## VBiAl2O6 [R3]
PBEsol results
remark: doubtful: it includes the strain energy of another functional's geometry
ΔH_f: -2.35 eV per atom

## LiPb2C4 [Amm2, No. 38]
PBE results
ΔH_f: 0.64 eV per atom

## Mg3Zn3As4 [P-42m]
PET-OMat-S (machine-learned potential) results
ΔH_f: -0.20 eV per atom

## SiSn [R3m, No. 160]
LDA results
remark: doubtful: it includes the strain energy of another functional's geometry
ΔH_f: 0.15 eV per atom

## PdPtS2 [Pmm2, No. 25]
PET-OMat-S (machine-learned potential) results
ΔH_f: -0.42 eV per atom

## BaTiO3 [Amm2, No. 38]
PBEsol results
ΔH_f: -3.19 eV per atom
experiment: BaTiO3 (P4mm): formation enthalpy = -397.6 kcal/mol, or -3.448 eV/atom (298 K)

## RuTe2 [Pa-3, No. 205]
PBEsol results
remark: doubtful
ΔH_f: -0.31 eV per atom
experiment: formation enthalpy = -179 kJ/mol (pyrite type, 298 K)

## Zr2SiGe [Pmmm]
PET-OMat-S (machine-learned potential) results
ΔH_f: -0.58 eV per atom

## LaLuF6 [P2/m, No. 10]
PW91 results
ΔH_f: -4.04 eV per atom

## MnS [Fm-3m, No. 225]
PBEsol results
remark: not the ground state; doubtful
ΔH_f: -0.47 eV per atom
experiment: MnS (alabandite, Fm-3m): formation enthalpy = -213.8 kJ/mol (298.15 K)

## In2GaSe3 [C2/m]
PBE+D3(BJ) results
ΔH_f: -0.47 eV per atom

## WC-type MoN
optB88-vdW results
remark: doubtful: it includes the strain energy of another functional's geometry
ΔH_f: -0.70 eV per atom
experiment: MoN (phase not stated): formation enthalpy = -70 kJ/mol

## CdRuPAs [R3m, No. 160]
LDA results
remark: doubtful: it includes the strain energy of another functional's geometry
ΔH_f: 0.14 eV per atom

## SnZn2O3 [P3m1, No. 156]
MACE-MPA-0 (machine-learned potential) results
ΔH_f: -1.36 eV per atom

## KMo2O4 [Fd-3m, No. 227]
PBE results
remark: not the ground state; doubtful: it includes the strain energy of another functional's geometry
ΔH_f: -1.54 eV per atom

## AsNiO3 [R-3c, No. 167]
PBE results
remark: not the ground state; doubtful: it includes the strain energy of another functional's geometry
ΔH_f: -0.59 eV per atom

## HfCd3 [I4/mmm, No. 139]
MACE-MPA-0 (machine-learned potential) results
ΔH_f: 0.06 eV per atom

## CdHgSeTe [P3m1, No. 156]
r2SCAN results
ΔH_f: -0.43 eV per atom

## MoTi2Cr2N5 [R3m]
PBE results
ΔH_f: -0.91 eV per atom

## In4AlP2As3 [R3m, No. 160]
PET-OMAD-S (machine-learned potential) results
ΔH_f: -0.23 eV per atom

## Co2Ni3Si10 [R-3m]
PET-OMat-S (machine-learned potential) results
ΔH_f: -0.42 eV per atom

## Zn2SSe [F-43m, No. 216]
MACE-MPA-0 (machine-learned potential) results
ΔH_f: -0.76 eV per atom

## Ge3S2Se [P-3m1, No. 164]
optB88-vdW results
ΔH_f: -0.37 eV per atom

## B2 RuTi [Pm-3m, No. 221]
PBE results
ΔH_f: -0.75 eV per atom
experiment: formation enthalpy = -154 kJ/mol (by calorimetry)

## WMoS4, atomically thin sheet
PBEsol results
remark: doubtful: it includes the strain energy of another functional's geometry
ΔH_f: -0.94 eV per atom

## Sr2BiTaO6 [P4/mmm, No. 123]
vdW-DF2 results
remark: doubtful: it includes the strain energy of another functional's geometry
ΔH_f: -2.68 eV per atom

## LuAgPF [R3m, No. 160]
PET-MAD-S 1.6 (machine-learned potential) results
ΔH_f: -1.72 eV per atom

## Ca3Ga2O5Cl2 [I4/mmm]
LDA results
ΔH_f: -2.80 eV per atom

## cubic Si3N4
PBE+D3(BJ) results
remark: doubtful: it includes the strain energy of another functional's geometry
ΔH_f: -1.13 eV per atom
experiment: formation enthalpy = -776 kJ/mol (powder, oxide melt drop solution calorimetry)

## W3Nb3Al2C4 [P3m1, No. 156]
SevenNet-l3i5 (machine-learned potential) results
ΔH_f: -0.23 eV per atom

## BiSbCr2O6 [R3, No. 146]
PBE results
ΔH_f: -1.38 eV per atom

## CaMgV2O6 [Cmcm, No. 63]
PBE+U results
ΔH_f: -2.73 eV per atom